crystal  symmetry  system  method  remark  result  expt.
Cd4Zn2Al  I4/mmm  on the lattice of Au4Zn2Al  r²SCAN  -  mean distance to the nearest neighbour 2.692 Å; mean distance from the Cd site to its 6 nearest neighbours 2.692 Å  -
monoclinic aluminum gallium titanium oxide (Al3GaTiO8)  Cm, #8  -  GGA-PBEsol  -  bulk modulus 174 GPa  -
monoclinic SrMgYWO6  Cm, #8  in the unit cell of CaMgYWO6  HSE  -  calculated band gap 0.00 eV  -
trigonal sodium cesium tantalum sulfide (NaCsTa2S4)  P-3m1, #164  -  WC  -  density of states within about 0.2 eV of the Fermi level 0.119 states/eV per atom  -
trigonal chromium cadmium indium fluoride (CrCdInF6)  P312, #149  -  HSE  doubtful: two programs disagree under PBEsol  lattice constant c 5.838 Å  -
Cd4S3Te  P3m1  -  GGA-PBEsol  -  formation energy -0.54 eV/atom  -
Y3Cu  P4/mmm  -  r²SCAN  -  volume 27.2 Å³/atom  -
hexagonal LaPdSn intermetallic  P-62m, #189  +1.5% uniaxial deformation along [11-20]  r²SCAN  -  mean transverse strain -0.434 %  -
tetragonal MgZn4SSe4  I-4m2, #119  -1% uniaxial deformation along [001]  DD-r2SCANH  -  calculated smallest direct gap 3.217 eV  -
rhombohedral elemental antimony  R-3m, #166  shear strain of +1.12% between the [1-100] and [0001] directions  r²SCAN  without LO-TO splitting  highest zone-center phonon 158 cm-1  unstrained Sb (A7 (Sb-I), R-3m): highest zone-centre phonon 149.8 cm⁻¹ (300 K, Raman spectroscopy)
trigonal GaInAsSb  P3m1, #156  (11-20) in-plane biaxial strain of +0.75%  PBE0+SOC  -  volume 29.0 Å³/atom  -
cubic K2SBr6  Fm-3m, #225  -  GGA-PBEsol  -  formation energy -0.97 eV/atom  -
rhombohedral In3AlP3Sb  R3m, #160  shear strain of +3.38% between the [0001] and [11-20] directions  r²SCAN  -  lowest optical phonon at the zone centre (negative if imaginary) 34.27 cm⁻¹  -
monoclinic RbTaSI4  C2, #5  in the unit cell of RbTaSBr4  r2SCAN+D3(BJ)  -  lowest optical phonon at the zone centre (negative if imaginary) 52.83 cm⁻¹  -
Lu2HfC2  Immm  -  r2SCAN+SOC  -  calculated band gap 0.00 eV  -
orthorhombic Nb3VCN2  Immm, #71  -  r²SCAN  -  density 7.596 g/cm³; mean distance to the nearest neighbour 2.084 Å; lattice constant a 4.339 Å; lattice constant b 4.399 Å; lattice constant c 8.468 Å; mean distance from the V site to its 4 nearest neighbours 2.110 Å  -